Computed values

DFT (PBE) gives TaSbO5 (I4mm) (at 2.5 GPa) a computed band gap of 2.16 eV. r2SCAN meta-GGA gives FeSbCl (Pmn21) (on the lattice of FeBiCl) a computed band gap of 0.00 eV. HSE06@PBE gives monoclinic AlNbO4 (C2/m) (+5.4% shear strain between [001] and [010]) a computed band gap of 5.64 eV. HSEsol gives HfTi2VO8 (Pm) a computed band gap of 2.71 eV. Experimentally, GaTe0.5Se0.5 (alloy, monoclinic, C2/m) has a band gap of 1.8 eV (nanostructure, photoluminescence). PBE+D3 gives ordered GaTe0.5Se0.5 (P-3m1) (+2% biaxial strain in the (0001) plane, other dimensions held) (remark: doubtful: the gap is so narrow that the bands may be crossed or inverted) a computed band gap of 0.14 eV. DFT-LDA gives AlB3As4 (Imm2) (at 1.5 GPa) a computed band gap of 0.00 eV. Experiment gives GaPO4 (P3121) a band gap of 7.1 eV. HSEsol predicts that α-gallium phosphate has a computed band gap of 6.76 eV. Experimentally, In0.5Ga0.5N (alloy, wurtzite, P63mc) has a band gap of 1.75 eV (film, 295 K, optical absorption). DFT (PBE) gives ordered In0.5Ga0.5N (P3m1) (at 6 GPa) a computed band gap of 0.37 eV. GW (G₀W₀@PBE) gives TlVC2 (R3m) a computed band gap of 0.66 eV. DFT (PBEsol) predicts that LiLa2FeO6 (R-3) (-2.4% biaxial strain in the (0001) plane) (remark: doubtful: two programs disagree under PBEsol) has a computed band gap of 0.48 eV. PBE+D3 gives ordered Ge0.5Si0.5O2 (P321) (+1% biaxial strain in the (0001) plane) a computed band gap of 3.94 eV. DFT (PBE) predicts that Li2Cr3NbO8 (R-3m) (on the lattice of Li2Ti3NbO8) has a computed band gap of 0.42 eV. SCAN gives KFe2Sb2 (I4/mmm) a computed band gap of 0.00 eV. rev-vdW-DF2 gives MnTiO2Br2 (Pmm2) (remark: doubtful: the gap is so narrow that the bands may be crossed or inverted) a computed band gap of 0.03 eV. HSE06@PBE gives In3GaAl2N6 (Cm) a computed band gap of 1.85 eV. In experiments on ZnSe (F-43m), the band gap is 2.7 eV (zincblende, 298 K). GW (G₀W₀@PBEsol) predicts that zinc-blende ZnSe (F-43m) has a computed band gap of 2.32 eV. HSE06@PBE predicts that GeSi2N4 (Pm) (-1.5% uniaxial strain along [100]) has a computed band gap of 5.22 eV. SCAN gives HfV3O8 (C2/m) a computed band gap of 0.00 eV. Experiment gives CdSe (P63mc) a band gap of 1.73 eV (bulk). HSE03 predicts that wurtzite cadmium selenide has a computed band gap of 1.41 eV. WC predicts that ordered InSe0.5S0.5 (R3m) (+1.5% biaxial strain in the (0001) plane) (remark: doubtful: the gap is so narrow that the bands may be crossed or inverted) has a computed band gap of 0.12 eV. DFT-LDA gives NbWS4 (Cm) (+2% biaxial strain in the (100) plane, other dimensions held) a computed band gap of 0.00 eV. Experimentally, GaSe (P63/mmc) at ambient pressure has a band gap of 2.0 eV. HSE06@PBE predicts that 2H β-gallium selenide (at 1.5 GPa) has a computed band gap of 1.51 eV. r2SCAN meta-GGA gives ordered Hf0.25Zr0.25Ti0.5O2 (C2/m) a computed band gap of 2.51 eV. As measured, unstrained AlN (2H, P63mc) has a band gap of 6.2 eV (direct). PBE+D3(BJ) gives wurtzite AlN (P63mc) (-0.75% biaxial strain in the (0001) plane) a computed band gap of 4.67 eV. PW91 predicts that FeCoB2 (I-4m2) (+2% uniaxial strain along [100]) has a computed band gap of 0.00 eV. GW (G₀W₀@PBEsol) predicts that ordered In0.5Ga0.5P0.5As0.5 (Pmm2) has a computed band gap of 0.95 eV. PBE0@PBE predicts that ordered Rb0.5Na0.5F (R-3m) has a computed band gap of 8.75 eV. HSE06 hybrid DFT predicts that SrZnVO4 (I4mm) has a computed band gap of 0.00 eV. HSE06@PBE gives GaAl2Sb3 (Cc) a computed band gap of 1.51 eV. DFT (PBEsol) predicts that a sheet of NiBr2 has a computed band gap of 0.58 eV. In the lab, BaSnS2 (monoclinic, P21/c) shows a band gap of 2.4 eV. PBE0 gives BaSnS2 (R-3m) a computed band gap of 2.65 eV. As measured, GaAs0.5P0.5 (alloy, F-43m) has a band gap of 2.0 eV (300 K). MS2 gives ordered GaAs0.5P0.5 (P21/m) a computed band gap of 0.75 eV.